Calculated properties

With r²SCAN+rVV10, we obtain for the (11-20) face of rhombohedral MgZrN2 (R-3m) (8.0 Å thick film) a calculated direct gap E_g,dir of 1.128 eV. Calculations on the (111) face of fcc Ag (7.0 Å thick film) with SCC-DFTB (tight binding) yield an electronic DOS in a window of about ±0.2 eV centered on the Fermi energy of 0.373 states/eV per atom. With r2SCAN meta-GGA, we obtain for monoclinic FeOCl (P2/c) a max. atomic spin moment m_s of 3.942 μ_B. Calculations on rhombohedral SnSb2Se2Te2 (R3m) with DFT-LDA yield a formation energy of -0.25 eV atom⁻¹. With DFT (PBEsol), we obtain for a neutral In vacancy in CuPt-ordered InGaAs2 (R3m) (supercell size: 28 atoms) (remark: doubtful) a M_tot per cell of 0.168 μ_B and a max. atomic spin moment m_s of 0.024 μ_B. With PET-OMat-S (machine-learned potential), we obtain for rhombohedral TiRuV2O6 (R3) (remark: doubtful: the cell and its end members may not have kept one structure) a formation energy referenced to the R3c phases of TiVO3 and RuVO3 of 2.081 meV per atom. With DFT (PBE), we obtain for the (100) face of marcasite-type RuSb2 (12.0 Å thick film) a surface energy per unit area of 1.60 J/m2. Calculations on the (110) face of monoclinic Lu2Si2O7 (C2/m) (5.3 Å thick film) with HSE06 hybrid DFT yield a calculated band-gap energy of 5.19 eV. In the lab, bulk Lu2Si2O7 (C2/m) shows an optical gap of 7.15 eV (10 K, exciton peak in synchrotron VUV luminescence excitation). With RPBE, we obtain for a sheet of orthorhombic AsN (Cmc21) (thickness of 2 layers) a calculated band-gap energy of 1.58 eV. With DFT (PBE), we obtain for monoclinic LaYNb2O8 (C2) (remark: doubtful) a hole effective mass (harmonic mean over directions) of 1.778 m₀. Calculations on orthorhombic Ba2TiSnO6 (Amm2) with DFT-LDA yield a calculated widest DOS gap near the Fermi level E_F of 2.069 eV and a calculated ε(lowest unoccupied) − ε(highest occupied) of 2.069 eV. Calculations on neutral Te on the Zn site in trigonal MgHgZnTe3 (P3m1) (supercell size: 24 atoms) with HSE06@PBE yield a calculated widest DOS gap near the Fermi level E_F of 0.921 eV and a calculated ε(lowest unoccupied) − ε(highest occupied) of 0.921 eV. With optB88-vdW, we obtain for the (001) surface of RhSn (P213) (5.1 Å film) (remark: doubtful: it includes the strain energy of another functional's geometry) a surface energy per unit area of 0.86 J/m2. With DFT (PBEsol), we obtain for a neutral Pb vacancy in trigonal SnPb2Si3Ge6 (P31m) (supercell size: 36 atoms) (remark: doubtful) a M_tot per cell of 0.320 μ_B and a max. atomic spin moment m_s of 0.018 μ_B. Calculations on the (11-20) surface of MgSiO3 (R3c) (9.8 Å film) with DFT (PBEsol) yield a calculated direct gap E_g,dir of 3.162 eV. When bulk MgSiO3 (enstatite, Pbca) is measured, the band gap is 8.8 eV (300 K, normal-incidence specular reflectance). Calculations on a neutral Ti interstitial in ZrTiInC (P-6m2) (32-atom cell) with DFT (PBEsol) yield a maximum host-atom displacement of 1.917 Å. Calculations on the (001) face of tetragonal LiBeAs (P4/nmm) (12.1 Å thick film) with MACE-MPA-0+D3(BJ) (machine-learned potential) yield a surface energy per unit area of 0.68 J/m2. With Stillinger-Weber (force field), we obtain for the (10-10) face of hexagonal Zn2SSe (P63mc) (6.7 Å thick film) a surface energy per unit area of 0.90 J/m2. Calculations on luzonite-type In3GaAs4 (P-43m) with mBJ yield a calculated band-gap energy of 0.70 eV. As measured, In0.75Ga0.25As (alloy, F-43m) has a band gap of 0.57 eV (12 K, band-to-band photoluminescence peak). With r²SCAN+rVV10, we obtain for neutral Se on the Mo site (next to 6 S) in trigonal MoWS3Se (P3m1) (supercell size: 36 atoms) a M_tot per cell of 0.080 μ_B and a max. atomic spin moment m_s of 0.035 μ_B. Calculations on a neutral Pd vacancy in FePd (R-3m) (32-atom cell, Fe-rich) with DFT (PBE) yield an energy of formation of 1.80 eV. Calculations on a Se atom occupying a Cl lattice site in cubic CsCl (Pm-3m) (site fraction 1/16) with DFT-LDA yield a lattice parameter a of 3.980 Å, a ⟨d⟩ from the doped site to its 8 NNs of 3.502 Å and a change in average atomic volume of 1.041 %. Calculations on the (110) face of sphalerite-type CdSe (6.5 Å thick film) with DFT (PBEsol) yield a calculated direct gap E_g,dir of 1.463 eV. Measurements on bulk CdSe (sphalerite, F-43m) find a band gap of 1.7 eV (300 K, direct). With TPSS, we obtain for an Al atom occupying a Si lattice site (next to 4 C) in tetragonal Si2CGe (P-4m2) (doped with 6.25% aluminum) an electronic DOS in a window of about ±0.4 eV centered on the Fermi energy of 0.117 states/eV per atom. With DFT-LDA, we obtain for a (001) film of W (thickness ≈ 14 Å, Nb substituted for the outermost W) a work function Φ of 4.18 eV. With DFT (PBE), we obtain for the (11-20) face of rhombohedral TiTaC2 (R-3m) (6.2 Å thick film) an electronic DOS in a window of about ±0.2 eV centered on the Fermi energy of 0.582 states/eV per atom. Calculations on a neutral Ge vacancy (site 4 of 5) in monoclinic Ge5SiN8 (Pm) (supercell size: 28 atoms) with DFT-LDA yield a M_tot per cell of 4 μ_B and a max. atomic spin moment m_s of 1.089 μ_B. Calculations on N substituting for O (next to 1 Ge and 2 Si) in GeSiO4 (Cmmm) (under +1% of biaxial strain in the (001) plane ({001} on the underlying tetragonal axes), 25% N) with DFT (PBEsol) yield a lattice parameter a of 6.145 Å, a unit-cell edge length b of 6.202 Å, a unit-cell parameter c of 2.840 Å, a ⟨d⟩ from the doped site to its 3 NNs of 1.874 Å and a change in average atomic volume of 2.159 %. Calculations on A-type Y2O3 (P-3m1) with HSE06@PBE yield a calculated direct gap E_g,dir of 6.368 eV. Experiment gives Y2O3 (bixbyite, Ia-3) a band gap of 5.5 eV. Calculations on a Se atom occupying a F lattice site in hexagonal H4PF (P63mc) (site fraction 1/6) with r2SCAN meta-GGA yield a substitutional energy of 4.87 eV. Calculations on the (10-11) face of corundum-type In2S3 (8.2 Å thick film) with HSE06@PBE yield a calculated direct gap E_g,dir of 2.227 eV. Experiment gives bulk In2S3 (β, I41/amd) a smallest direct gap of 2.03 eV (300 K, optical). With r2SCAN meta-GGA, we obtain for neutral interstitial Pt in trigonal Pt2Al3 (P-3m1) (supercell size: 30 atoms) a maximum host-atom displacement of 0.145 Å.